Calculated properties

We ran HSE06 hybrid DFT on rhombohedral LaGaO3 [R-3c] and found that its computed band gap is 5.55 eV. When LaGaO3 (orthorhombic perovskite, Pnma) is measured, the band gap is 4.4 eV.
We ran HSE06 hybrid DFT on monoclinic Ba₂Si₃O₈ (dibarium trisilicate) [P2₁] (+1.5% biaxial strain in the (001) plane) and found that its computed band gap is 6.22 eV.
When tetragonal GaCd₂LiTe₄ [I-42m] is calculated with r2SCAN meta-GGA, the computed band gap is 1.72 eV.
We ran DFT (PBEsol) on tetragonal Zr₄MgN₅ [I4/m] and found that its computed band gap is 0.00 eV.
We ran HSE06 hybrid DFT on rhombohedral ordered In₀.₂₅Al₀.₇₅Sb₀.₅As₀.₅ [R3m] (-2.25% biaxial strain in the (0001) plane) and found that its computed band gap is 0.36 eV.
When SbNS2F6 [C2/m] is calculated with HSE06+D3, the computed band gap is 3.64 eV.
When tetragonal HgAgPS₄ [I-4] (on the lattice of NaHgPS4) is calculated with r2SCANh, the computed band gap is 2.01 eV. In experiments on unstrained HgAgPS4 (Pc), the band gap is 2.63 eV (optical band gap).
We ran HSE06 hybrid DFT on hexagonal strontium nickelate [P6₃/mmc] (+3% uniaxial strain along [1-100], other dimensions held) and found that its computed band gap is 3.13 eV.
When monoclinic HfFeNaTe₄ [Cm] is calculated with HISS, the computed band gap is 0.00 eV.
We ran r2SCAN meta-GGA on orthorhombic RhNi₅MnTa [Pmmm] (+1.6% uniaxial strain along [010]) and found that its computed band gap is 0.00 eV.
When MnNi5Ga4 [P4/mmm] is calculated with BEEF-vdW, the computed band gap is 0.00 eV.
When hexagonal VSe (vanadium monoselenide) [P6₃/mmc] (+2.4% uniaxial strain along [1-100]) is calculated with PBEsol+DMFT (remark: not the ground state), the computed band gap is 0.69 eV.
When rhombohedral PtAs₂O₂ [R-3m] is calculated with HSE12, the computed band gap is 0.00 eV.
When weberite-type Ag₂Te₂O₇ (+1.5% biaxial strain in the (001) plane) is calculated with MS-PBEl, the computed band gap is 0.00 eV.
When tetragonal AuPd₃Fe₂ [P4/mmm] (spins ferromagnetic) is calculated with r2SCAN meta-GGA, the computed band gap is 0.00 eV.
When orthorhombic Si₄CSn₃ [Pmm2] (-2% biaxial strain in the (001) plane) is calculated with DFT (PBEsol), the computed band gap is 0.00 eV.
We ran r2SCAN meta-GGA on Pb3Zn4S3Te4 [R3m] (on the lattice of Cd3Zn4S3Te4) and found that its computed band gap is 0.26 eV.
We ran WC on cubic InCu₄Ca [F-43m] (+3% biaxial strain in the (110) plane) and found that its computed band gap is 0.00 eV.
We ran SOGGA11 on rhombohedral ZnCuNiY [R3m] (+2% uniaxial strain along [11-20]) and found that its computed band gap is 0.00 eV.
We ran HSE06 hybrid DFT on monoclinic Li₅PO₅ [C2/m] and found that its computed band gap is 5.71 eV.
When orthorhombic TiHfMgO₅ [Cmc2₁] (+2.4% biaxial strain in the (001) plane) is calculated with HSE06 hybrid DFT, the computed band gap is 4.77 eV.
When monoclinic CsSbF₄ (cesium tetrafluoroantimonate(III)) [C2] is calculated with DD-r2SCANH, the computed band gap is 7.97 eV.
We ran HSE06 hybrid DFT on rhombohedral Ag₆AsPO₈ [R3] (-4.5% biaxial strain in the (10-10) plane) and found that its computed band gap is 1.65 eV.
We ran vdW-DF-cx on TiNi6Si [P4/mmm] and found that its computed band gap is 0.00 eV.